| compound | symmetry | system | method | remark | ionization potential [eV] | experiment |
|---|---|---|---|---|---|---|
| Al$_{3}$P$_{2}$As | Imm2 | (010) slab, 11.8 Å thick film | HSE06@PBE | - | 5.92 | - |
| Cs$_{2}$GeCl$_{6}$ (cesium hexachlorogermanate) | - | (111) surface slab, around 11 angstroms thick, outermost cesium swapped out for copper | DFT-HSE06 | - | 7.51 | - |
| Be$_3$ZnSTeSe$_2$ | Cm | (010) face, 11.4 Å film | DFT-PBEsol | - | 5.87 | - |
| ordered Zr$_{0.5}$Hf$_{0.5}$O$_{2}$ | I$\bar{4}$m2 | (100) slab, 6.0 Å thick film | DFT-PBEsol | - | 6.52 | - |
| AlGaO3 | R3c | (11-20) surface, 9.8 Å film | DFT-HSE06 | - | 8.23 | - |
| AlBN2 | - | sheet | DFT-PBE | - | 5.30 | - |
| ordered In$_{0.5}$Al$_{0.5}$N | I$\bar{4}$2d | (110) slab, 5.0 Å thick film | DFT-PBEsol | - | 5.08 | - |
| ZrGeTe$_{4}$ | Cmc2$_{1}$ | (110) slab, 3.8 Å thick film | DFT-PBE | - | 5.02 | - |
| alpha-quartz germania | - | (0001) slab, 13.4 Å thick film | PBE+D3(BJ) | - | 8.34 | - |
| rhombohedral boron nitride | - | 2D sheet, 1L nanosheet | DFT (LDA) | - | 6.13 | - |
| BiSb$_{3}$O$_{4}$Br$_{4}$ | - | 2D sheet | DFT (LDA) | doubtful | 6.89 | - |
| monoclinic silver carbonate | - | (001) slab, 14.8 Å thick film | DFT-PBE | - | 6.31 | - |
| Sn2SSe3 | Pm | sheet, 2 layers | HSE06@PBE | doubtful | 6.34 | - |
| ordered Ga$_{0.75}$Al$_{0.25}$N | Cm | (010) slab, 7.9 Å thick film | DFT (LDA) | - | 6.00 | - |
| monoclinic hafnia | P2$_{1}$/c | (010) slab, 5.2 Å thick film | HSE06@PBE | - | 5.09 | - |
| TlCl (thallium(I) chloride) | Fm$\bar{3}$m | (001) slab, 6.5 Å thick film | DFT-PBEsol | - | 5.69 | - |
| ZnGeN$_{2}$ (zinc germanium nitride) | R3m | (11$\bar{2}$0) slab, 8.0 Å thick film | DFT (LDA) | - | 5.82 | - |
| CdSiCTe | R3m | (11$\bar{2}$0) slab, 3.9 Å thick film | DFT-r2SCAN | - | 5.51 | - |
| ordered GeS$_{0.25}$Se$_{0.75}$ | Pmc2$_{1}$ | 2D sheet, 1L nanosheet | rev-vdW-DF2 | - | 4.74 | - |
| Al₄TeSeS₂ | - | neutral point defect V_Se in a sheet, cell size N_atoms = 32 | DFT-PBEsol | doubtful | 5.27 | - |
| rhombohedral germanium selenide | - | 2D sheet, 1L nanosheet | rev-vdW-DF2 | doubtful | 6.25 | GeSe (orthorhombic (GeS-type, Pnma)): ionisation energy = 5.47 eV (photoemission) |
| β-Si3N4 | P63/m | (0001) surface, 7.3 Å film | DFT-r2SCAN | - | 5.94 | - |
| Al$_{2}$GaInN$_{4}$ | Cm | (010) slab, 8.1 Å thick film | LAK | - | 5.66 | - |
| zinc blende gallium bismuthide | - | (110) slab, 4.5 Å thick film | vdW-DF-cx | - | 4.24 | - |
| rock-salt NaBr | Fm-3m | (001) surface, 6.0 Å film | HSE06@PBE | - | 7.39 | - |
| CsBiF6 | R-3 | (11-20) surface, 12.4 Å film | PBE+D3(BJ) | - | 9.52 | - |
| AlSb | F-43m | (110) surface, 4.4 Å film | SCAN | - | 5.33 | ionisation energy = 5.15 eV (single crystal, (110) face, photoelectric threshold) |
| Cd4SSeTe2 | Cm | (010) surface, 8.8 Å film | DFT-PBE | - | 5.49 | - |
| SnKAs | P6$_{3}$mc | (10$\bar{1}$0) slab, 7.1 Å thick film | DFT-PBEsol | - | 3.21 | - |
| defect stannite zinc indium selenide | - | (101) slab, 15.3 Å thick film | PBE+D3 | - | 5.77 | - |
| InAl2P3 | Imm2 | (010) surface, 11.9 Å film | DFT-HSE06 | - | 6.00 | - |
| ordered Na$_{1.5}$Li$_{1.5}$Sb | P3m1 | (11$\bar{2}$0) slab, 5.1 Å thick film | PBE+D3 | - | 2.46 | - |